[r2SCAN+D3(BJ)] WZ indium phosphide: mean atomic volume = 25.3 Å^3/atom [experiment: InP (F-43m): volume 25.27 Å³/atom (diffraction)]
[PBE+D3(BJ)] W3MoS4Se4 (#6): mean atomic volume = 18.6 Å^3/atom
[r2SCAN] sulfur (#154): mean atomic volume = 27.3 Å^3/atom [experiment: S (Fddd): volume 26.15 Å³/atom (293 K, diffraction)]
[PET-OMat-S (machine-learned potential)] LiCuB2C2 (P-3m1): mean atomic volume = 7.9 Å^3/atom